Simulation summary

Formula  Space group  System  experiment  Functional  Remark  Result
ordered In0.5Ga0.5S0.5Se0.5  -  neutral selenium vacancy defect (Vac_Se) in a sheet, 36-atom simulation cell  -  vdW-DF-C09  doubtful  ionization potential 5.41 eV
VRu2Fe  Fm-3m  -  -  PBEsol  -  density of states within about 0.4 eV of the Fermi level 0.960 states/eV per atom; largest spin moment on one atom 2.888 μB
TiSiN2O  Cc  -  -  r2SCAN0  -  calculated band gap 4.81 eV
α-molybdic anhydride  -  two-dimensional crystal, layer count 1  -  LDA  -  cleavage energy 0.41 J/m²
MoW2Ta  C2/c  -  -  PBEsol  -  shortest distance between two atoms 2.744 Å
Rb4HCl3  P4/mmm  (110) slab, 12.9 Å thick film  -  PBE+D3(BJ)  -  electron affinity 0.84 eV
α-Zr  P63/mmc  (11-20) surface, 11.1 Å film  bulk Zr (P63/mmc): band gap 0 eV (a metal, no gap)  PBEsol  -  calculated band gap 0.00 eV
ordered AlSe0.5S0.5  -  neutral selenium vacancy defect (Vac_Se) in a sheet, 36-atom cell, chemical potentials of the pure elements  -  revPBE+D3(BJ)  doubtful: it includes the strain energy of another functional's geometry  formation energy 2.74 eV